Computed values

crystal, symmetry, system, measured, functional, remark, result
BaLi2AlS4, I222, -, -, PET-OMAD-S (machine-learned potential), -, ΔHf -1.32 eV atom⁻¹
titanite-type CaSi2O5, -, -, volume 10.00 Å³/atom (diffraction), r2SCAN+rVV10, -, mean atomic volume 10.0 Å3/atom
TiZr3S5Se3, P3m1, -, -, r2SCAN+rVV10, -, modulus of rigidity (Hill average) 21.39 GPa; Hill-averaged Young's modulus 53.53 GPa; elastic stiffness constant C11 130.4 GPa; elastic stiffness constant C12 28.54 GPa; elastic stiffness constant C13 9.40 GPa
PdIn3, No. 63, -, -, PET-OMat-S (machine-learned potential), -, mean atomic volume 24.9 Å3/atom
Cs2SrZn2S4, No. 12, -, -, HLE17, -, electron effective mass 0.39 m_e
Sc2InAlN4, P4mm, +1.5% biaxial strain in the (001) plane, -, r²SCAN, -, elastic strain energy 5.211 meV/atom; mean biaxial stress (tension positive) 5.090 GPa
Ag2ZnIn2Se4S, Cm, -, -, GGA-PBEsol, -, lowest optical phonon frequency at Γ (imaginary shown as negative) 24.66 cm-1
Ca2AuAs, Fm-3m, -, -, LDA, doubtful: the gap is so narrow that the bands may be crossed or inverted, calculated bandgap 0.10 eV